Q: What does DFT-r2SCAN give for NiCoGeSi [Pmc2_1]?
A: The volume is 12.4 Å³ per atom.

Q: What does PBE+D3(BJ) give for MgI2 [R-3m] (+1.5% equibiaxial strain in (0001))?
A: The volume is 34.4 Å³ per atom.
Experimentally, unstrained MgI2 (P-3m1) has a volume of 34.18 Å³/atom (150 K, diffraction).

Task: estimate the DFT-PBEsol result for matlockite-type BaFCl [P4/nmm] (remark: without LO-TO splitting).
Answer: highest zone-center phonon frequency 289 cm⁻¹

Q: What does DFT (LDA) give for a sheet of PbSnSSe (biaxial strain ε∥ = +2.25%)?
A: The calculated band gap is 0.90 eV.

Q: What does DFT-r2SCAN give for Cr2CaF8 [I422]?
A: The largest spin moment on one atom is 2.910 μB.

Q: What does DFT-PBE give for SnHfPb2O6 [Pmm2]?
A: The formation energy is -1.98 eV per atom.

Task: estimate the DFT-PBEsol result for AuSbSSe [Amm2].
Answer: density of states within about 0.2 eV of the Fermi level 0.241 states/eV per atom and mean Fermi velocity 8.132 10⁵ m/s

Task: estimate the GFN1-xTB (tight binding) result for hexagonal diamond Si.
Answer: bulk modulus 83 GPa
Measurements on Si (phase not stated) find a bulk modulus of 99.2 GPa (single crystal, 77.2 K, from single-crystal elastic constants).

Q: What does PBE+D3(BJ) give for BiSbSe2Te [R3m] (-1.5% equibiaxial strain in (0001))?
A: The strain normal to the (0001) plane is 1.639 %.

Q: What does WC give for L10 MnPt (remark: doubtful: the run may have ended in a false, metastable or unconverged electronic or spin state)?
A: The density of states within about 0.4 eV of the Fermi level is 0.596 states/eV per atom and the largest spin moment on one atom is 3.469 μB.
Measurements on it find an ordered moment of 4.3 μB (for Mn, at room temperature).

Task: estimate the DFT-PBEsol result for sigma-Ta2Al [P42/mnm] (-0.5% uniaxial strain along [110]).
Answer: density of states within about 0.4 eV of the Fermi level 0.625 states/eV per atom, energy relative to the unstrained cell 0.363 meV/atom and uniaxial stress, positive in tension -1.359 GPa

Task: estimate the revTPSS result for NbZrHf2O8 [Pmm2] (remark: doubtful).
Answer: density of states within about 0.4 eV of the Fermi level 0.254 states/eV per atom

Q: What does rev-vdW-DF2 give for Pt2SnSe6 [P-3m1] (uniaxially strained by +1% along [0001])?
A: The density of states within about 0.2 eV of the Fermi level is 0.164 states/eV per atom.

Task: estimate the DFT (LDA) result for Cu2PtO4 [I4_1/a].
Answer: volume 10.1 Å³ per atom

Q: What does PET-MAD-S 1.6+D3(BJ) (machine-learned potential) give for alpha-PtO2 [P-3m1] (+3.6% equibiaxial strain in (0001))?
A: The lowest optical phonon at the zone centre (negative if imaginary) is 483.4 cm⁻¹.

Task: estimate the CHGNet 0.3.0+D3(BJ) (machine-learned potential) result for cubic perovskite CdCsF3 [Pm-3m].
Answer: volume 18.5 Å³ per atom